With SevenNet-0 (machine-learned potential), we obtain for PbSi5C3Ge3 in P3m1 (remark: doubtful: it relaxed to a cell whose proportions differ from the given one's by over 8%) a volume of 16.8 Å³ per atom. With AM05, we obtain for zinc-blende SiGe in F-43m a volume of 21.3 Å³ per atom. With MACE-MPA-0 (machine-learned potential), we obtain for ordered HgTe0.25S0.25Se0.5 in Pm, #6 a volume of 31.6 Å³ per atom. With GGA-PBE, we obtain for CoCu in P4/nmm, #129 a volume of 11.5 Å³ per atom. Calculations on Be3CaO4 in Amm2, #38 with GGA-PBE yield a volume of 9.8 Å³ per atom. With GGA-PBE, we obtain for Al8Co4Ti in I4/mmm, #139 a volume of 13.7 Å³ per atom. With GGA-PBE, we obtain for B8 aluminum phosphide (+1% biaxial strain parallel to (0001)) a volume of 16.6 Å³ per atom. With PET-MAD-S 1.6 (machine-learned potential), we obtain for NiSi4Ti3 in Pm, #6 (-1% biaxial strain parallel to (001)) a volume of 14.0 Å³ per atom. Calculations on wurtzite boron nitride (-1.5% biaxial strain parallel to (0001)) with PET-MAD-S 1.6 (machine-learned potential) yield a volume of 5.7 Å³ per atom. In the lab, unstrained BN (F-43m) shows a volume of 5.91 Å³/atom (diffraction). With GGA-PBE, we obtain for ordered Sn0.25Si0.75C in P3m1, #156 (+0.75% biaxial strain parallel to (0001)) a volume of 12.0 Å³ per atom. Calculations on Ga3AlAs4 in Pmm2 with GFN1-xTB (tight binding) yield a volume of 23.4 Å³ per atom. With GGA-PBEsol, we obtain for B1 barium sulfide a volume of 31.9 Å³ per atom. When BaS (Fm-3m) is measured, the volume is 32.58 Å³/atom (diffraction). Calculations on disilicon dinitride oxide in Cmc21, #36 (+2% [001] uniaxial strain) with PBEsol+D3 yield a volume of 12.1 Å³ per atom. In the lab, unstrained Si2N2O (Cmc21) shows a volume of 11.76 Å³/atom (diffraction). Calculations on ordered Sc0.75Al0.25N in C2/m, #12 (-0.8% biaxial strain parallel to (001)) with DFT-LDA yield a volume of 10.1 Å³ per atom. Calculations on MgO5Zr2 in Cmcm, #63 with GGA-PBEsol yield a volume of 13.4 Å³ per atom. Calculations on titanium orthosilicate in P-421m, #113 with rigid-ion Morse (force field) yield a volume of 9.4 Å³ per atom. Calculations on MoO5W in I4mm, #107 with GGA-PBE yield a volume of 17.9 Å³ per atom. Calculations on hcp Nb in P63/mmc with GGA-PBE yield a volume of 18.6 Å³ per atom. Experimentally, Nb (Im-3m) has a volume of 18.07 Å³/atom (diffraction). With PBE+U, we obtain for CrF18Na6Ti2 in P321, #150 a volume of 14.5 Å³ per atom. With CHGNet 0.3.0+D3(BJ) (machine-learned potential), we obtain for ordered Cd0.4Zn0.6S0.6Te0.4 in R3m, #160 (+0.5% biaxial strain parallel to (11-20)) a volume of 25.0 Å³ per atom. Calculations on CdZn3O4 in P-43m with GGA-PBEsol yield a volume of 12.8 Å³ per atom. With PET-OMat-S (machine-learned potential), we obtain for KCdSb in P4/nmm (+2% biaxial strain in the (001) plane) a volume of 34.1 Å³ per atom. With GGA-PBEsol, we obtain for W5Ge4Si6 in Cm (+1% biaxial strain in the (001) plane) a volume of 14.2 Å³ per atom. With PET-MAD-S 1.6+D3(BJ) (machine-learned potential), we obtain for MoS5SeW2 in Cm, #8 (+2% [010] uniaxial strain) a volume of 18.5 Å³ per atom.